Ga2AlSb3 (space group Pmm2), Mg substituting for Ga (site 2 of 3), 25% Mg | PBEsol+D3(BJ) | computed electronic gap between occupied and empty levels: 0.000 eV
A15 Nb3Pb (space group #223) | LDA | atomic volume: 18.2 Å^3/atom [experimental value: volume 18.96 Å³/atom (diffraction)]
Fe10Si, (100) film, about 10 Å thick, with Ru for the outermost Fe | HSE06 | net magnetic moment μ: 2.50 μ_B/atom
Nb3Au2 (space group I4/mmm), (110) surface, 4.8 Å film | r2SCAN+SOC | mean density of states in a window of roughly ±0.2 eV centred on E_F: 0.769 states/eV per atom
ordered MoP1.5As0.5(010) surface (space group #8), d_slab = 7.9 Å | PBEsol | work function φ: 4.41 eV
cobalt phosphosulphide (CoPS) (space group #14), (010) slab, d_slab = 5.3 Å | HSE06 | electron affinity: 4.41 eV
Sr2Pt4Zn3In (space group #115), tin dopant on an indium site, 1/4 substitution | HSE06 | mean density of states in a window of roughly ±0.4 eV centred on E_F: 0.302 states/eV per atom
Ag2CdGeS4 (space group Pna21), Au substituting for Cd, 1 in 4 | HSE06 | computed maximum gap around the Fermi energy: 1.599 eV | computed electronic gap between occupied and empty levels: 0.000 eV [experimental value: undoped Ag2CdGeS4 (Pna21): band gap 2.32 eV (UV/vis/NIR diffuse reflectance)]
In2Sn2BiSb (space group #115) | WC | computed energy gap: 0.00 eV
2H-niobium disulphide, gadolinium dopant on a niobium site, 1/8 substitution | rVV10 | ΔE_sub: 0.04 eV
BaAu2GaAl(100) surface (space group #129), d_slab = 6.9 Å | PBEsol | specific surface energy: 0.83 J/m2
Sr4BiBr5 (space group C2/m) | r²SCAN | ΔE_f: -2.18 eV/atom
In3Al2PAs4 (space group Imm2) | HSE06 | a-axis lattice constant: 4.150 Å | unit cell dimension b: 4.161 Å | cell parameter along the c axis: 29.49 Å | density: 4.754 g/cc | average nearest-neighbor distance: 2.516 Å | mean bond length at the Al site for 4-fold coordination: 2.464 Å
Co2PtNi3 (space group #12), neutral platinum antisite on the cobalt site (next to 6 Co and 6 Ni), 36-atom cell, μ_i = μ_i(pure element) | PBEsol | defect formation enthalpy ΔH_f: -0.33 eV
RbZn4P3 (space group R-3m) | DD-r2SCANH | computed maximum gap around the Fermi energy: 1.255 eV | computed electronic gap between occupied and empty levels: 1.255 eV
HfSn2S2Se4 (space group C2/m) | PET-OMat-S+D3(BJ) (machine-learned potential) | incompressibility: 35 GPa